Crystal & Symmetry & Case & Method & Result & experiment \\
\hline
(112)-oriented AcNiGe$_2$ surface & Pmmn & NM calculation & r²SCAN & work function 3.62 eV & - \\
Cs$_3$ScICl$_5$ & Cc & - & HSE & calculated band gap 4.76 eV & - \\
Rh(substrate)/Co$_2$/Re$_1$/Zn$_1$ & - & - & Quantum ESPRESSO (ultrasoft) & work function 4.85 eV; cap's work of separation 5.95 J/m² & - \\
intermetallic HoCu4Cd & F-43m & (1 0 0) face & r²SCAN & surface energy 1.60 J/m² & - \\
(11$\bar{2}$0)-oriented La$_2$Ac surface & P6/mmm & - & GGA-PBE & work function 3.03 eV & - \\
Li2HfI6 & R-3 & - & HSE & calculated least direct gap 3.11 eV & - \\
CaAu & Pnma & - & GGA-PBE & density 7.64 g/cm³; energy above competing phases -41 meV/atom; cohesive energy 3.29 eV/atom; states at Fermi level 0.52 per eV per atom & - \\
GaP with 24% GaAs, doped with 10^17.25 cm⁻³ Be, grown at 800 °C with anion share 0.4 and 10^−1 bar of hydrogen, annealed at 550 °C & - & - & VASP (PBEsol with hybrid band edges) & log10 of the holes per cm³ 17.22; acceptor level 0.0347 eV; supersaturation -0.896 eV & - \\
NbSiS & Immm & - & GGA-PBE & density 5.12 g/cm³; energy above competing phases 187 meV/atom; cohesive energy 5.53 eV/atom; states at Fermi level 0.15 per eV per atom & - \\
(101)-oriented Hf$_2$Ge surface & I4/mcm & - & r²SCAN & surface energy 2.12 J/m² & - \\
AcPdBi & P6$_3$/mmc & - & r²SCAN & volume 28.8 Å³ per atom & - \\
BiCuTeSe & P6$_3$mc & - & r2SCAN+rVV10 & net magnetic moment 0.00 μB per atom & - \\
Mg2Ni5CuB (magnesium nickel copper boride) & P4/mmm & - & r²SCAN & formation energy -0.21 eV per atom & - \\
β-FeSe & P4/nmm & - & r2SCAN+rVV10 & volume 21.0 Å³ per atom & volume = 19.66 Å³/atom (295 K, diffraction) \\
(101)-oriented CaIrSi$_3$ surface & I4mm & - & r²SCAN & surface energy 1.21 J/m² & - \\
HfO2: polar orthorhombic HfO2 with 1 C, 1 Ti and 1 H added, and 1 Hf removed, in charge state +1, structure 13159e & - & - & our DFT code (PBEsol) & energy from the start -1.80 eV & - \\
CsBaI$_3$ & Cmcm & - & an estimate of Eu²⁺'s light (r2SCAN+U ΔSCF and a learned potential's force constants, scaled to measurement) & estimated energy of Eu²⁺'s 5d-4f emission 2.76 eV & - \\
Al$_4$GeAs$_2$I$_2$ & C222$_1$ & - & HSE06+D3 & calculated least direct gap 2.03 eV; density 4.03 g/cm³; energy above competing phases 48 meV/atom & - \\
full-Heusler Co$_2$FeSi & - & - & r²SCAN & net magnetic moment 1.50 μB per atom & saturation moment per atom = 1.492 μB (L2_1 Heusler, 5 K, SQUID magnetometry) \\
MgIr$_2$B$_2$ & Fddd & - & r²SCAN & formation energy -0.49 eV per atom & - \\
TlLaTeSe & P3m1 & - & HSE & calculated band gap 1.20 eV & - \\
NaSrPd$_4$ & Cmmm & - & r²SCAN & net magnetic moment 0.00 μB per atom & - \\
In2O3: In2O3 with 2 Ga, 1 O and 1 Si added, and 3 In removed, in charge state −1, structure 5e1d85 & - & - & our DFT code (PBEsol) & energy from the start -0.34 eV & - \\
Ni2GaSn2 & P-3m1 & - & r²SCAN & volume 16.8 Å³ per atom & - \\
(0001)-oriented Ca$_3$Pb$_2$Bi$_2$O$_{12}$ surface & R$\bar{3}$ & - & r²SCAN & semilocal ionisation energy 7.73 eV; semilocal electron affinity 5.99 eV & - \\
Ir$_3$Pd/Ir(111) under −2% strain at 25 °C and 1 Pa & - & - & RPBE & lowest exchange energy with the second layer 0.64 eV; barrier of O + H 1.26 eV; barrier of OH + H 0.51 eV & - \\
(010)-oriented Lu$_3$Ir surface & Pnma & - & r²SCAN & work function 2.89 eV & - \\
RbK2GdV2O8 & P-3m1 & point defect O_i & r²SCAN & binding energy of one added O atom -0.85 eV; volume that one added O atom takes up 5.4 Å³; change of the cell's net moment with one O atom added 0.00 μB & - \\
TiPtSb & F-43m & - & r2SCAN+rVV10 & volume 20.0 Å³ per atom & - \\
Bi$_2$ClF$_5$ & Immm & - & r²SCAN & net magnetic moment 0.00 μB per atom & - \\
Si: silicon with 1 Al and 1 F added, in charge state +1, structure 054cb9 & - & - & r²SCAN & energy from the start -0.67 eV & - \\
L12 titanium trialuminide & - & - & r²SCAN & net magnetic moment 0.00 μB per atom & - \\